DFT results

WLi3O3F3 (space group No. 8) was studied in r²SCAN+rVV10, where its atomic volume equals 11 Å3/atom.
Within r²SCAN, ThNi2Ge2 (space group I4/mmm) is found to have an atomic volume of 17 Å3/atom.
Within GGA-PBE, ThRhAs (space group P63mc) is found to have an atomic volume of 21 Å3/atom.
Zr5As2Te4 (space group No. 166) was studied in r²SCAN+rVV10, where its atomic volume equals 24 Å3/atom.
Al3NiMg2La4 (space group No. 71) was studied in r²SCAN, where its atomic volume equals 27 Å3/atom.
Within r²SCAN+U+rVV10, Cr4Ge3F24 (space group No. 148) is found to have an atomic volume of 11 Å3/atom.
Within r²SCAN, V5GaB2 (space group I4/mcm) is found to have an atomic volume of 11 Å3/atom.
B2Se2S (space group No. 63) was studied in vdW-DF3-opt2, where its atomic volume equals 20 Å3/atom.
Within r²SCAN+rVV10, Y3O3ICl2 (space group No. 12) is found to have an atomic volume of 21 Å3/atom.
Within r²SCAN, Sn2CuCoHf2 (space group No. 156) is found to have an atomic volume of 18 Å3/atom.
Within r²SCAN+rVV10, SnCuLa2O6 (space group No. 14) is found to have an atomic volume of 13 Å3/atom.
As measured, RbIO3 (Pm-3m) has a volume of 18.47 Å³/atom (diffraction). RbIO3 (space group R3m) was studied in HSE, where its atomic volume equals 19 Å3/atom.
MgB2O4 (space group P21/c) was studied in PBE0, where its atomic volume equals 9 Å3/atom.
Within r²SCAN, LuLiS2 (space group No. 166) is found to have an atomic volume of 19 Å3/atom.
As measured, ErKTe2 (R-3m) has a volume of 34.06 Å³/atom (diffraction). ErKTe2 (space group No. 166) was studied in optB86b-vdW, where its atomic volume equals 34 Å3/atom.
VNICl3 (space group P-1) was studied in r²SCAN+rVV10, where its atomic volume equals 26 Å3/atom.